HfMoC [Pnma]
functional: MACE-MPA-0 (machine-learned potential)
remark: without LO-TO splitting
highest Γ-point phonon frequency: 510 cm⁻¹

NaCl-type lanthanum phosphide, (001) plane strained biaxially by +2.4%
functional: DFT-PBE
remark: without LO-TO splitting
highest Γ-point phonon frequency: 179 cm⁻¹

TiMg [Pm-3m]
functional: DFT-PBEsol
bulk elastic modulus: 75 GPa

InBSb2 [R3m]
functional: DFT (LDA)
polycrystalline transverse sound velocity: 1.963 km/s
Debye temperature from elastic wave velocities: 223.7 K

beta-bismuth monoiodide
functional: PBE+D3(BJ)
unit-cell parameter a: 14.55 Å
cell length b: 4.371 Å
c-axis length: 10.48 Å
crystallographic density Dx: 7.077 g/cm³
average nearest-neighbor distance: 3.088 Å
β (conventional cell): 108.9 degrees
observed: a = 14.251, b = 4.43, c = 19.976 Å (single crystal, 300 K, single-crystal X-ray diffraction, on the paper's own axes)

In4GaSb5 [Cm], +2.4% biaxial strain in the (001) plane
functional: DFT-PBE
d_max from In to its first coordination shell: 2.922 Å
strain along the (001) plane normal: -1.967 %

Hf2Ti3CN4 [C2/m], (100) plane strained biaxially by +1%
functional: DFT (LDA)
average volume per atom: 10.3 Å³/atom

Pb2Zn3S4Se [Imm2]
functional: DFT-PBE
remark: doubtful
directional harmonic mean hole mass ⟨1/mh*⟩⁻¹: 0.518 mₑ